{"formula": "Hf3ZrC3As", "sg": "Pmmm, no. 47", "xc": "revPBE", "remark": "doubtful: it includes the strain energy of another functional's geometry", "formation energy from the elements [eV/atom]": -0.76}
{"formula": "In2Al3NAs4", "sg": "Cm, no. 8", "xc": "DFT (PBE)", "minimum optical phonon frequency ω_min at the Γ point (imaginary modes negative) [1/cm]": 55.69}
{"formula": "ScAlN2", "sg": "R3m, no. 160", "case": "+1.5% biaxial strain in the (10-10) plane", "xc": "DFT (PBEsol)", "minimum optical phonon frequency ω_min at the Γ point (imaginary modes negative) [1/cm]": 153.8, "ε_∞ (isotropic average)": 6.032, "directionally averaged long-wavelength refractive index": 2.456}
{"formula": "SrAl2SnO6", "sg": "R32, no. 155", "xc": "SevenNet-l3i5+D3(BJ) (machine-learned potential)", "volume [A^3/atom]": 10.5}
{"formula": "TiNbVN3", "sg": "P3m1, no. 156", "case": "+0.8% biaxial strain in the (11-20) plane", "xc": "CHGNet 0.3.0 (machine-learned potential)", "strain-induced change in total energy [meV/atom]": 1.532, "average in-plane stress (σ_xx + σ_yy)/2 (tensile > 0) [GPa]": 3.229}
{"formula": "YInGa2N4", "sg": "P2/m, no. 10", "xc": "PET-MAD-S 1.6 (machine-learned potential)", "remark": "without LO-TO splitting", "top zone-centre optical mode [1/cm]": 654}
{"formula": "NbTi3O8", "sg": "Pmm2, no. 25", "case": "+4.5% shear strain between [010] and [100]", "xc": "DFT (PBEsol)", "remark": "doubtful", "DOS near E_F (about ±0.4 eV) [states/eV per atom]": 0.320}
{"formula": "hexagonal InGaO3", "sg": "P63/mmc", "case": "+2% biaxial strain in the (0001) plane", "xc": "DFT (PBEsol)", "static dielectric constant ε_0": 13.4}
{"formula": "WCu", "sg": "P4/nmm, no. 129", "xc": "DFT (PBE)", "DOS near E_F (about ±0.2 eV) [states/eV per atom]": 0.586, "average Fermi velocity [10⁵ m/s]": 4.057}
{"formula": "MgCd2Mn3Te6", "sg": "P4/mmm", "xc": "MACE-MPA-0 (machine-learned potential)", "bulk modulus B_0 [GPa]": 47}
{"formula": "BaGe (barium monogermanide)", "sg": "Cmcm, no. 63", "xc": "revPBE", "volume [A^3/atom]": 35.1, "experiment": "volume 32.45 Å³/atom (diffraction)"}
{"formula": "MoReS3Se", "sg": "Pmm2, no. 25", "xc": "PBE+D3(BJ)", "longest Se–X distance (X = first-shell neighbor) [angstrom]": 2.541}
{"formula": "ZrVSi2", "sg": "Pmmm", "xc": "DFT (PBEsol)", "remark": "doubtful: it includes the strain energy of another functional's geometry", "formation energy from the elements [eV/atom]": -0.40}
{"formula": "Ba2ScNbO6", "sg": "P4/mmm, no. 123", "xc": "r2SCAN meta-GGA", "remark": "doubtful", "hole effective mass (harmonic mean over directions) [m_e]": 1.653}
{"formula": "Al3B4N7", "sg": "Cm, no. 8", "xc": "DFT-LDA", "remark": "doubtful: it includes the strain energy of another functional's geometry", "formation energy from the elements [eV/atom]": -1.15}
{"formula": "WSi3C4", "sg": "P3m1", "xc": "DFT (PBE)", "ρ_calc [g/cm3]": 5.879, "average nearest-neighbour interatomic distance [angstrom]": 1.915, "a-axis lattice constant [angstrom]": 3.107, "unit cell dimension c [angstrom]": 10.68, "average nearest-neighbor distance at the 4-coordinate W site [angstrom]": 2.054}